Al₃BP₃As (Pmm2) ((001) biaxial strain, ε = -0.75%) was studied in r2SCAN, where its atomic volume equals 18 A^3/atom.
AlTa₃C₂ MAX phase was studied in PET-MAD-S 1.6 (machine-learned potential), where its lowest zone-center optical phonon frequency (negative if imaginary) equals 47.11 1/cm.
AlAgSiS₄ (I-4) ((001) biaxial strain, ε∥ = +1%, ε⊥ = 0) was studied in PBEsol, where its lowest zone-center optical phonon frequency (negative if imaginary) equals 64.51 1/cm, its average electronic part of the relative permittivity equals 5.651, its long-wavelength index of refraction (isotropic average) equals 2.377 and its optical birefringence (extraordinary minus ordinary) equals -0.005.
ZnLiAsO₄ (I-4) (keeping the LiZnPO₄ lattice) was studied in HSE06, where its mean nearest-neighbour (NN) spacing equals 1.751 Å.
Cu3Sn (P63/mmc) (+1.5% shear strain between [1-100] and [11-20]) was studied in PBEsol, where its elastic strain energy equals 0.139 meV per atom and its σ_shear equals 0.277 GPa.
Within r²SCANh, PdMnO₄ (P-1) is found to have a calculated bandgap of 2.2 eV.
MnSTe (F-43m) was studied in PET-OMat-S (machine-learned potential) (remark: without LO-TO splitting), where its highest phonon wavenumber at q = 0 (without LO–TO splitting) equals 427 1/cm.
In the lab, unstrained AuCaSb (P63/mmc) shows a volume of 23.85 Å³/atom (diffraction). Within GAM, AuCaSb (P6₃mc) (uniaxial [1-100] strain of +2.4%) (remark: doubtful: this method may have relaxed the cell to another structure than the given one) is found to have an atomic volume of 28 A^3/atom.
Within PBEsol, AlSnNaF₆ (P1) is found to have an E_form of -2.9 eV per atom.
Within MACE-MPA-0 (machine-learned potential), HfNi6Ge (P-6m2) is found to have an incompressibility of 171 GPa.
Within HSE06, KTlPb2Cl6 (R3) (+3% biaxial strain in the (10-10) plane) is found to have a calculated bandgap of 3.8 eV.
Within v2-sregTM, WMoN (C2/m) is found to have an electronic density of states near the Fermi level (within about 0.2 eV) of 0.538 states/eV per atom.
Sn2ZrS2Se4 (P-3m1) was studied in LDA (remark: doubtful: it includes the strain energy of another functional's geometry), where its E_form equals -0.8 eV per atom.
D022 NbAl3 (I4/mmm) was studied in MACE-MPA-0 (machine-learned potential), where its atomic volume equals 15 A^3/atom.
Within BEEF-vdW, cobalt monoboride (Pnma) (remark: without LO-TO splitting) is found to have a highest phonon wavenumber at q = 0 (without LO–TO splitting) of 722 1/cm.
chalcopyrite magnesium germanium diphosphide was studied in SG4, where its atomic volume equals 22 A^3/atom.